DFT results

Calculations on trigonal ZrSiNbN3 (P3m1, trigonal) with MACE-MPA-0 (machine-learned potential) yield an elastic constant C44 of 139.2 GPa, a polycrystalline Poisson's ratio ν (Hill average) of 0.309, a speed of sound (longitudinal, polycrystalline) of 8.124 km/s, a transverse wave speed cT in a polycrystalline solid of 4.269 km/s and a Debye temperature derived from elastic moduli of 649.0 K.

Calculations on trigonal NbVS3Te (P3m1, trigonal) with HSE06+D3(BJ) yield a N(E) within ~0.2 eV of EF of 0.286 states/eV per atom, a spin polarisation in the vicinity of the Fermi level of 68.18 % and a largest on-site spin moment of 1.024 μ_B.

With HSE06+D3(BJ), we obtain for HfZrPtS6 (P3m1) a calculated VBM–CBM gap of 0.96 eV.

Calculations on hexagonal SrPd2In (P6_3/mmc, hexagonal) with HSE yield a calculated VBM–CBM gap of 0.00 eV.

Calculations on NaS (P-1) (on the lattice of NaSe) with r²SCAN yield a static εr of 7.7.

With rVV10, we obtain for monoclinic Bi3SbSe4Te2 (Cm, monoclinic) a calculated VBM–CBM gap of 0.19 eV.

With GGA-PBEsol, we obtain for cubic Fr2PdH6 (Fm-3m, cubic) (P = 3 GPa) a calculated lowest direct bandgap of 3.058 eV.

Calculations on trigonal Cs2ZrCl6 (P-3m1, trigonal) (uniaxial [1-100] strain of +1.5%, laterally clamped) with vdW-DF-cx yield a calculated VBM–CBM gap of 3.61 eV. In the lab, Cs2ZrCl6 (Fm-3m) shows an optical gap of 4.77 eV (nanostructure, UV-visible absorption onset).

Calculations on rhombohedral Ca2FeAgO6 (R-3, rhombohedral) with r²SCAN yield a net magnetic moment μ of 0.38 Bohr magnetons per atom.

With HSE, we obtain for Ta2Mn3Si (R-3m) (remark: doubtful; without LO-TO splitting) an ω_max(Γ) of 467 cm^-1.

Calculations on tetragonal La5In (P4/mmm, tetragonal) with vdW-DF2 yield an average volume per atom of 38.7 A^3/atom.

With TM, we obtain for AgInSn2 (P4/mmm) (+4.5% shear strain between [100] and [001]) (remark: doubtful) a strain energy per atom of 1.131 meV per atom.